DFT results

Calculations on HfSiSe (space group P4/nmm, No. 129) with r2SCAN yield a specific surface energy of the easiest face in its most favourable termination of 0.08 J m⁻² and a work function Φ for the most stable facet and termination of 4.75 eV. Calculations on kesterite Ag2CdSnS4 with HSE06 yield an E_form of -0.46 eV/atom. Experiment gives Ag2CdSnS4 (phase not stated) a formation enthalpy of -0.4966 eV/atom (298 K). Calculations on YAlO3 perovskite (ion: Cr3+, site: Al) with NEVPT2 yield a Cr³⁺ ⁴T2 band energy of 2.45 eV and a ⁴A2→⁴T1(F) transition energy of Cr³⁺ of 3.51 eV. With HSE06, we obtain for TlZnF3 (space group P63/mmc, No. 194) a computed E_g (direct) of 5.59 eV. Calculations on interstitial lithium (Li_i) in MgBeSn2P4 (space group I-4, No. 82) with the study of a defect (r²SCAN, against HSE06's band edges) yield a ΔH_f of the defect at E_F = E_VBM + E_g/2 in its most favorable growth limit of 0.57 eV and an interstitial formation energy at mid-gap (elemental reference) of -0.64 eV. With r²SCAN+rVV10, we obtain for patronite VS4 (space group C2/c) a volume per atom of 21.0 Å³/atom. As measured, it has a volume of 20.99 Å³/atom (diffraction). Calculations on CsPrZnSe3 (space group Cmcm, No. 63) with r²SCAN+rVV10 yield a formation energy E_f of the most favorable swap defect between two different elements of 2.11 eV. Calculations on AgSb7Te16F48 (space group P1, No. 1) with HSE06 yield a computed bandgap energy of 0.99 eV.